First-principles data

| formula | symmetry | theory | result | observed |
|---|---|---|---|---|
| monoclinic GeSi<sub>2</sub>As<sub>3</sub> | C2/m | r²SCAN+D4 | calculated least direct gap 1.29 eV | - |
| tetragonal SnHgCs2Te4 | I-42m | HSE06 | calculated least direct gap 1.82 eV; calculated band gap with spin-orbit coupling 1.06 eV | - |
| CaTeO3 | P21 | HSE06 | calculated least direct gap 4.14 eV; calculated band gap with spin-orbit coupling 4.14 eV | - |
| AgIn2I3 | Pnma | HSE06 | calculated least direct gap 2.56 eV; calculated band gap with spin-orbit coupling 2.34 eV | - |
| rock-salt CaO | Fm-3m | r²SCAN+rVV10 | calculated least direct gap 4.53 eV | smallest direct gap = 6.88 eV (NaCl type, single crystal, 2 K, direct gap at X point) |
| orthorhombic KGe<sub>3</sub>P<sub>3</sub> | Pmc2<sub>1</sub> | HSE06 | calculated least direct gap 2.16 eV; calculated band gap with spin-orbit coupling 1.85 eV | - |
| monoclinic Sr<sub>2</sub>ZnO<sub>3</sub> | C2/c | HSE06 | calculated least direct gap 4.18 eV; calculated band gap with spin-orbit coupling 4.17 eV; density 5.25 g/cm³; energy above competing phases 13 meV/atom | - |
| monoclinic FeO | C2/c | r²SCAN+U+rVV10 | calculated least direct gap 1.80 eV | - |
| orthorhombic AlVMoO<sub>7</sub> | Pnma | HSE06 | calculated least direct gap 3.86 eV | - |
| MoTeSe | P-3m1 | HSE06+D3 | calculated least direct gap 1.81 eV; calculated band gap with spin-orbit coupling 0.66 eV; density 8.04 g/cm³; energy above competing phases 29 meV/atom | - |
| 2H-AgGaO<sub>2</sub> | - | r2SCAN | calculated least direct gap 2.31 eV | AgGaO2 (β, Pna21): band gap = 2.1 eV |
| trigonal BiSiSe<sub>3</sub> | P-31m | HSE06+D3 | calculated least direct gap 1.16 eV; calculated band gap with spin-orbit coupling 0.48 eV; density 6.11 g/cm³; energy above competing phases -18 meV/atom | - |
| orthorhombic AgNO<sub>2</sub> | Imm2 | HSE06 | calculated least direct gap 3.14 eV; calculated band gap with spin-orbit coupling 2.65 eV | - |
| chalcopyrite CdSnP<sub>2</sub> | - | HSE06 | calculated least direct gap 1.14 eV; calculated band gap with spin-orbit coupling 1.13 eV | band gap = 1.17 eV, band gap = 1.14 eV |
| orthorhombic BiTa<sub>3</sub>O<sub>9</sub> | Pnma | HSE06 | calculated least direct gap 4.13 eV; calculated band gap with spin-orbit coupling 4.00 eV; density 9.43 g/cm³; energy above competing phases 22 meV/atom | - |
| orthorhombic Cs<sub>2</sub>GeTe<sub>4</sub> | Pnma | HSE06 | calculated least direct gap 1.02 eV; calculated band gap with spin-orbit coupling 0.92 eV | - |